Simulation summary

1. AlScZr (space group P3m1, #156), 2 + 2 superlattice: LDA volume 20 Å3/atom
2. Sc2SbS (space group R-3m, #166): PBEsol volume 20 Å3/atom
3. LaCmCl6 (space group P-6, #174): r2SCAN (remark: doubtful: it includes the strain energy of another functional's geometry) formation enthalpy -2.7 eV/atom
4. Cu2NiCoLa2Si4 (space group P4mm, #99), 1 + 1 superlattice: r2SCAN density 6.406 g/cm^3, average nearest-neighbor distance ⟨dNN⟩ 2.524 Å, a-axis length 4.118 Å, c 9.707 Å, mean nearest-neighbour (NN) distance of nickel for a coordination number of 5 2.372 Å, mean nearest-neighbour (NN) distance of cobalt for a coordination number of 5 2.339 Å
5. SnNiN2 (space group I-42d, #122): LAK volume 13 Å3/atom
6. Cs2MoI3Br3 (space group P3m1), 1 + 1 superlattice: r2SCAN density 4.544 g/cm^3, average nearest-neighbor distance ⟨dNN⟩ 2.932 Å, a-axis length 7.927 Å, c 6.596 Å, average distance between each Br atom and its closest neighbour 2.562 Å, average distance between each I atom and its closest neighbour 2.775 Å
7. Rh2SrB2 (space group Fddd, #70): SevenNet-l3i5 (machine-learned potential) volume 15 Å3/atom [measured: volume = 15.02 Å³/atom (diffraction)]
8. Al2Si2SbP (space group Pm), 1 + 1 superlattice: HSE06 density 3.156 g/cm^3, average nearest-neighbor distance ⟨dNN⟩ 2.411 Å, a-axis length 6.952 Å, b-axis length 4.008 Å, c 9.926 Å, β (conventional cell) 90.04 degrees